Calculated properties

With HSE06 hybrid DFT, we obtain for tetragonal Pb2ZnSi2O7 (space group P4_2/mnm) a calculated smallest direct band-gap energy Eg,dir of 4.27 eV.
Calculations on orthorhombic Ca2SnS4 (space group Pbam) with HSE06 hybrid DFT yield a calculated smallest direct band-gap energy Eg,dir of 1.78 eV.
In experiments on InSb0.5As0.5 (alloy, zinc blende, F-43m), the band gap is 0.11 eV (film, 5 K, magneto-infrared transmission). Calculations on orthorhombic ordered InSb0.5As0.5 (space group P2_12_12_1) with HSE06 hybrid DFT yield a calculated smallest direct band-gap energy Eg,dir of 0.66 eV and a calculated band gap in the presence of spin-orbit coupling of 0.52 eV.
Calculations on tetragonal Li3Zn4NbSe4S4 (space group P-4) with HSE06 hybrid DFT yield a calculated smallest direct band-gap energy Eg,dir of 2.20 eV.